Computed values

With DFT (PBE), we obtain for tetragonal Mg3 Mn1 Te4 (P$\bar{4}$m2) (+2.25% biaxial strain parallel to (001)) a perpendicular strain ε$_{⊥}$ along the (001) normal of -3.077 %. Calculations on tetragonal N1 Nb1 O1 (I4$_{1}$md) (under 8 GPa) with DFT (PBE) (remark: without LO-TO splitting) yield a highest optical phonon frequency at Γ of 782 1/cm. Calculations on monoclinic ordered Ta$_{1.5}$Nb$_{1.5}$Br$_{8}$ (Cm) with SevenNet-l3i5+D3(BJ) (machine-learned potential) yield a G$_{H}$ of 16.15 GPa and a Hill Young's modulus E$_{H}$ of 41.04 GPa. Calculations on AuLi5Cl6 (R3) (+2.4% uniaxial strain along [0001], other dimensions held) with DFT (PBE) yield an electron effective mass m* of 0.61 m0. With r2SCAN meta-GGA, we obtain for trigonal Hf1 N3 Nb2 (P$\bar{3}$m1) (under 7.5 GPa) an a-axis length of 3.115 angstrom, a c-axis length of 7.665 angstrom, a volumetric mass density of 10.48 g/cc, an average nearest-neighbour interatomic distance of 2.198 angstrom, a min. Nb–1NN distance of 2.198 angstrom and a d$_{max}$ from Nb to its first coordination shell of 2.222 angstrom. Calculations on KP2 (Fd-3m) with DFT (PBEsol) (remark: doubtful) yield an electronic density of states near the Fermi level (within about 0.2 eV) of 0.824 states/eV per atom. Calculations on trigonal C5 Si4 Ta1 (P3m1) with PET-OMat-S (machine-learned potential) yield a volume per atom of 11 Å^3/atom. With DFT-LDA, we obtain for trigonal C3 Nb2 Ta1 (P$\bar{3}$m1) (at the lattice parameters of TaNb$_{2}$N$_{3}$) an electronic density of states near the Fermi level (within about 0.2 eV) of 0.328 states/eV per atom. With EAM (force field), we obtain for cubic Al2 Co1 Ti1 (Fm$\bar{3}$m) (remark: doubtful: the cell is unstable against strain in DFT) an elastic tensor component C$_{11}$ of 37.76 GPa, an elastic tensor component C$_{12}$ of 91.35 GPa and an elastic tensor component C$_{44}$ of 34.96 GPa. With HSE06@PBE, we obtain for tetragonal ordered Hf$_{0.5}$Zr$_{0.5}$Si$_{0.5}$Ge$_{0.5}$O$_{4}$ (I$\bar{4}$m2) (-3% axial strain in the [110] direction) a calculated minimum direct energy gap of 6.644 eV. Calculations on orthorhombic Ni1 Ru2 Si2 V1 (Pmc2$_{1}$) with SevenNet-0 (machine-learned potential) yield a G$_{H}$ of 43.31 GPa, a Hill Young's modulus E$_{H}$ of 121.0 GPa, a Hill-averaged Poisson ratio of 0.397, a v$_{L}$ (polycrystal) of 5.628 km s⁻¹, a shear sound speed (polycrystalline) of 2.329 km s⁻¹ and a Debye characteristic temperature from elastic data of 335.8 K. Calculations on hexagonal lithium indate (P$\bar{6}$m2) with DFT (PBE) (remark: doubtful) yield a low-frequency dielectric constant of 13. With HSE06@PBE, we obtain for Ba2SrWO6 (R-3) a calculated minimum direct energy gap of 4.842 eV. With MACE-MPA-0 (machine-learned potential), we obtain for orthorhombic hafnium(IV) silicate (Pmc2$_{1}$) a heat of formation of -3.2 eV/atom. Experiment gives HfSiO4 (I41/amd) a formation enthalpy of -3.542 eV/atom (powder, 298 K, drop solution calorimetry). Calculations on hexagonal N3 Ta1 W2 (P$\bar{6}$m2) with SevenNet-0 (machine-learned potential) (remark: without LO-TO splitting) yield a highest optical phonon frequency at Γ of 658 1/cm. Calculations on AsGaAlP3 (Imm2) (on the lattice of InGaAlP3) with DFT (PBE) yield an electronic density of states near the Fermi level (within about 0.2 eV) of 0.180 states/eV per atom. Calculations on rutile vanadium(IV) oxide (under 10 GPa) with DFT (PBEsol) yield an electronic density of states near the Fermi level (within about 0.2 eV) of 0.801 states/eV per atom. Calculations on trigonal strontium magnesium niobate (P$\bar{3}$m1) with RPBE yield an electron effective mass m* of 0.70 m0. With MACE-MPA-0 (machine-learned potential), we obtain for rhombohedral Na1 Pt2 S3 (R$\bar{3}$m) a heat of formation of -0.6 eV/atom. Calculations on FeCoB (Fmmm) with PET-OMat-S (machine-learned potential) yield a heat of formation of -0.3 eV/atom. Calculations on NiAs-type titanium monoarsenide (NiAs-type input structure) with DFT (PBE) yield an electronic density of states near the Fermi level (within about 0.2 eV) of 0.827 states/eV per atom, an avg. Fermi velocity v$_{F}$ of 2.911 10⁵ m/s, a G$_{H}$ of 64.01 GPa, a Hill Young's modulus E$_{H}$ of 162.2 GPa, an elastic tensor component C$_{11}$ of 164.1 GPa and an elastic tensor component C$_{12}$ of 64.61 GPa. With LDA+U, we obtain for GdNi5 (P6/mmm) (-3% uniaxial strain along [11-20]) an electronic density of states near the Fermi level (within about 0.2 eV) of 1.126 states/eV per atom, a DOS spin polarization near E$_{F}$ of 15.67 % and a largest on-site spin moment of 6.934 Bohr magnetons. With DFT (PBE), we obtain for rhombohedral Al1 Ga1 O3 (R3c) ((0001) in-plane biaxial strain of +1.6%, no out-of-plane cell relaxation) a harmonic mean of the directional hole effective masses of 1.657 m0, a strain energy of 7.583 meV atom⁻¹ and a ⟨σ$_{∥}$⟩ (tension positive) of 8.275 GPa. Calculations on HfZrN2F2 (P-4m2) (+2% uniaxial strain along [110]) with DFT (PBE) yield a calculated minimum direct energy gap of 3.456 eV. Calculations on BiFe2AlO6 (R3) (-2.4% biaxial strain in the (0001) plane) with SCAN yield a net magnetization of 0.0 μB/atom. With SevenNet-l3i5 (machine-learned potential), we obtain for cubic Ca1 H3 Ni1 (Pm$\bar{3}$m) a heat of formation of -0.5 eV/atom. Calculations on A-type lanthanum(III) oxide with DFT (PBE) yield a low-frequency dielectric constant of 30. As measured, it has a static permittivity of 30 (approximate). Calculations on monoclinic Ga1 In2 N4 Y1 (Cm) with DFT (PBE) yield a volume per atom of 16 Å^3/atom. Calculations on hexagonal tantalum(III) nitride (P6$_{3}$mc) (at the lattice parameters of WN) with DFT-LDA (remark: doubtful: the gap is so narrow that the bands may be crossed or inverted) yield a calculated energy gap of 0.1 eV. As measured, unstrained TaN (ε, hexagonal B35) has a band gap of 0 eV (a metal, no gap). Calculations on MgZnO2 (Pmma) with PBE+D3(BJ) yield a low-frequency dielectric constant of 12. Calculations on rhombohedral Cr2 K1 O3 Rb1 (R$\bar{3}$m) (under 3 GPa) with r2SCAN meta-GGA yield a volume per atom of 20 Å^3/atom. With PBE+D3(BJ), we obtain for BiSbSe3 (R3m) a G$_{H}$ of 25.58 GPa, a Hill Young's modulus E$_{H}$ of 63.48 GPa, an elastic tensor component C$_{11}$ of 90.01 GPa, an elastic tensor component C$_{12}$ of 24.89 GPa, an elastic tensor component C$_{13}$ of 25.94 GPa and an elastic tensor component C$_{33}$ of 48.64 GPa.